Within HSE06, AuCrO2 (C2/m) is found to have a calculated band gap of 2.16 eV.
β-Si3N4 (P6_3/m, #176) (relaxed from P63/m) was studied in PET-OMat-S (machine-learned potential), where its bulk modulus equals 231 GPa. Experimentally, it has a bulk modulus of 259 GPa (single crystal, from elastic constants measured by Brillouin scattering).
Within LDA, ordered In0.5Ga0.5Sb (P3m1, #156) is found to have a volume of 30.3 Å³/atom.
Na6SbBi (P-6m2) was studied in PBE, where its volume equals 30.7 Å³/atom.
AlPS4 (I222, #23) was studied in PBE+D3(BJ), where its static dielectric constant equals 5.7.
Within PET-OMat-S+D3(BJ) (machine-learned potential), Se (P3_121, #152) (remark: without LO-TO splitting) is found to have a highest zone-center phonon frequency of 207 cm-1. Measurements on it find a highest zone-centre phonon of 237 cm⁻¹ (trigonal, A1 mode, Raman scattering).
Cd2SSe (R-3m) (on the lattice of Hg2SSe) was studied in SCAN (remark: doubtful: the gap is so narrow that the bands may be crossed or inverted), where its calculated smallest direct gap equals 0.231 eV.
RuZrTiN3 (P3m1, #156) was studied in PBE, where its density of states within about 0.2 eV of the Fermi level equals 0.386 states/eV per atom.
Ti2C (R-3m, #166) (-1.5% (10-10) biaxial strain) was studied in SCAN, where its density of states within about 0.2 eV of the Fermi level equals 0.577 states/eV per atom and its mean Fermi velocity equals 3.181 10⁵ m/s.
Within PET-OMat-S+D3(BJ) (machine-learned potential), ordered Cd0.25Hg0.75Br2 (P-42m, #111) is found to have a formation energy of -0.77 eV/atom.
A sheet of W2Mo2S7Se (in-plane ε_xx = ε_yy = +0.5%) was studied in PBEsol, where its mean electron effective mass equals 0.39 m_e.
Within HSE06@PBE, galena (PbS) (Fm-3m) (-1% biaxial strain in the (001) plane) is found to have a calculated band gap of 0.78 eV. In experiments on unstrained PbS (NaCl type, Fm-3m), the band gap is 0.42 eV (300 K, direct).